Computed values

crystal; symmetry; system; method; remark; result; expt.
Al2WO6; P-31m; at 10 GPa; HSE06 hybrid DFT; -; computed direct band gap 4.397 eV; -
TaRuCoZn; F-43m; -; HISS; doubtful; computed direct band gap 0.567 eV; -
2H beta-GaSe; -; +1% biaxial strain in the (10-10) plane; DD-RSH-CAM; -; computed direct band gap 2.338 eV; unstrained GaSe (P63/mmc): smallest direct gap 1.97 eV (powder, diffuse reflectance)
GaAlBP3; P3m1; +1.5% biaxial strain in the (0001) plane; evGW0@r2SCAN; -; computed direct band gap 1.972 eV; -
VFeSb; F-43m; -; GGA-PBEsol; -; computed direct band gap 0.963 eV; -
SrNbNO2; I4cm; +0.5% uniaxial strain along [110]; r2SCAN0; -; "computed direct band gap 3.927 eV; elastic strain energy 0.261 meV atom⁻¹; σ_uniaxial (tensile > 0) 1.278 GPa"; unstrained SrNbNO2 (perovskite, I4/mcm): band gap 1.8 eV (powder, UV-vis diffuse reflectance spectroscopy)
CsK2InCl6; R3; +2% biaxial strain in the (0001) plane, other dimensions held; r2SCAN meta-GGA; -; computed direct band gap 4.445 eV; -
Cs2AgBr; P4/mmm; on the lattice of Cs2AgI; MGGAC; -; computed direct band gap 1.582 eV; -
SiC; Pnnm; at 6 GPa; GFN1-xTB (tight binding); -; computed direct band gap 1.923 eV; SiC (3C, F-43m) at ambient pressure: smallest direct gap 6.0 eV (298 K)
Ag2Sc2S3Se; C2; +2% biaxial strain in the (001) plane, other dimensions held; GGA-PBEsol; -; computed direct band gap 1.972 eV; -
Ga3Al2AsSb4; Imm2; -; GGA-PBEsol; -; computed direct band gap 0.276 eV; -
In4Al3P6As; R3m; -; SCAN+rVV10; -; computed direct band gap 1.521 eV; -